HSE03 gives La2Hf2O5Se2 (I4/mmm) (+1.5% (001) biaxial strain, out-of-plane dimension fixed) a theoretical electronic band gap of 2.78 eV.

HSE06 hybrid DFT predicts that Ru3Ir2PdNi6 (Pmm2) (cell parameters taken from Fe3Ir2PdNi6) has a theoretical electronic band gap of 0.00 eV.

GW (G₀W₀@r²SCAN) gives HfSSe (P6_3mc) (under uniaxial strain of +1.5% in the [1-100] direction, other dimensions fixed) a theoretical electronic band gap of 1.80 eV.

evGW0@r²SCAN predicts that ZrSiS4 (I4_1/amd) (under an applied pressure of 4 GPa) has a theoretical electronic band gap of 2.80 eV.

N12-SX gives In2AsPS6 (Pmmn) a theoretical electronic band gap of 2.03 eV.

HSE06 hybrid DFT predicts that Hf3RuRh2 (P4/mmm) has a theoretical electronic band gap of 0.00 eV.

r²SCAN+D4 gives Bi2AsSe2 (C2/m) (under an applied pressure of 6 GPa) a theoretical electronic band gap of 0.00 eV.

HSE06+D3(BJ) gives TaW3S4Se4 (Imm2) (-2.4% biaxial strain in the (010) plane, other dimensions held) a theoretical electronic band gap of 0.00 eV.

TASK predicts that Al5Ga3N8 (C222) has a theoretical electronic band gap of 3.93 eV.

HSE06+D3 predicts that C8H12Cl4N4O2V2 (P-1) (under an applied pressure of 0.5 GPa) has a theoretical electronic band gap of 4.13 eV.

r²SCAN+rVV10 predicts that Mo2Sn3Se10 (C2/m) has a theoretical electronic band gap of 0.00 eV.

r²SCAN+SOC predicts that Sc5PdIn4 (P4/mmm) has a theoretical electronic band gap of 0.00 eV.

r2SCAN meta-GGA gives HfTi3Sn2 (P-3m1) (P-3m1 configuration, 57% heteroatomic pairs) a theoretical electronic band gap of 0.00 eV.

DFT-LDA gives Cu2Sn3Pb (Pn-3m) a theoretical electronic band gap of 0.00 eV.

HSE06 hybrid DFT predicts that Rb3RhH6 (Fm-3m) has a theoretical electronic band gap of 4.55 eV.

TASK predicts that AsOF (Cc) ((100) biaxial strain, ε = +1%) has a theoretical electronic band gap of 5.60 eV.

DFT (PBEsol) gives Zr3PtPdNiCd3 (P-62m) (cell parameters taken from Zr3PtPdNiAl3) a theoretical electronic band gap of 0.00 eV.

M06 predicts that Cs4Au2AsP (Amm2) (-2.4% strain applied along the [100] axis) has a theoretical electronic band gap of 2.06 eV.

GW (G₀W₀@r²SCAN) gives C10H8N2S2 (P2_1/c) a theoretical electronic band gap of 4.92 eV.

vdW-DF gives C8H26Al2N4 (P-1) (under an applied pressure of 4.5 GPa) a theoretical electronic band gap of 4.14 eV.

RS-DDH gives C6H4Br2S (P21/c) (at 0.5 GPa) a theoretical electronic band gap of 4.44 eV.

HSE06 hybrid DFT predicts that ZrVS3Se (Pm) (-1.5% strain applied along the [010] axis) (remark: doubtful) has a theoretical electronic band gap of 0.22 eV.

DFT-LDA gives Ti4ZrS10 (P-3m1) (cell parameters taken from Ti4ZrSe10) a theoretical electronic band gap of 0.32 eV.

HSE06 hybrid DFT predicts that Rh4CuNiAl6 (C2/m) has a theoretical electronic band gap of 0.00 eV.

r²SCAN-L predicts that Ba4Pd2Au (R-3m) (cell parameters taken from Ca4Pd2Au) has a theoretical electronic band gap of 0.00 eV.

In experiments on unstrained Si (4-layer polytype, P63/mmc), the band gap is 1.2 eV (optical transmission). HSEsol gives hexagonal diamond silicon (P6_3/mmc) (-3.6% (11-20) biaxial strain, out-of-plane dimension fixed) a theoretical electronic band gap of 0.18 eV.

LAK gives InAl4As4Sb (I-4m2) ((001) biaxial strain, ε = +2.4%) a theoretical electronic band gap of 1.64 eV.

HISS gives NiPtTe10 (C2/m) ((001) biaxial strain, ε = +2%) a theoretical electronic band gap of 0.00 eV.

HSE06 hybrid DFT predicts that Mn2S3 (manganese(III) sulfide) (R-3c) (under an applied pressure of 1.5 GPa) has a theoretical electronic band gap of 0.00 eV.

optB88-vdW predicts that NaAc2FeSe6 (Fm-3m) has a theoretical electronic band gap of 0.00 eV.

r2SCAN meta-GGA predicts that orthorhombic distrontium germanide (Pnma) has a theoretical electronic band gap of 0.67 eV.

vdW-DF-cx predicts that Ni2CuSn (Amm2) has a theoretical electronic band gap of 0.00 eV.